crystal  symmetry  case  method  remark  result  experiment
Pt1 Sn1 Th1  F-43m  -  DFT (r2SCAN)  -  ρ 11.54 g/cm³; mean NN distance 2.943 Å; lattice parameter a 6.797 Å; average distance from the Pt site to its 8 nearest neighbors 2.943 Å  a = 6.736 Å
YMoSi  P4/nmm  -  RPBE  -  atomic volume 19.8 Å³/atom  -
Nb1 O3 Rb1  Pm  on the lattice of KNbO3  GLLB-SC  doubtful: the cells may differ in a second way, such as a distortion that only some of them made, so their differences needn't come from the stated change  calculated band gap 3.70 eV  -
Co1 Fe2 Ni5  Pmmm  -  SevenNet-0 (machine-learned potential)  -  Hill shear modulus 52.08 GPa; Hill Young's modulus EH 141.6 GPa; polycrystalline Poisson's ratio ν (Hill average) 0.360; longitudinal wave speed cL in a polycrystal 5.223 km/s; transverse sound velocity vt of the polycrystalline aggregate 2.444 km/s; θD^el 367.8 K  -
In1 N4 Sc2 Y1  Pmmm  +3% biaxial strain in the (100) plane  DFT-PBEsol  -  average electron effective mass 0.27 m0  -
H1 Li4 P1  I41/a  -  HSE06@PBE  -  calculated band gap 1.85 eV  -
Al1 As3 B1 In1  Imm2  -  DFT-PBEsol  -  ρ 4.951 g/cm³; mean NN distance 2.336 Å; lattice parameter a 3.823 Å; cell length b 3.848 Å; length of lattice vector c 17.21 Å; average distance from the B site to its 4 nearest neighbors 2.214 Å  -
B2 Cr1 Ir5 Mg2  P4/mbm  -  DFT-PBE  -  maximum local spin moment 1.660 Bohr magnetons  -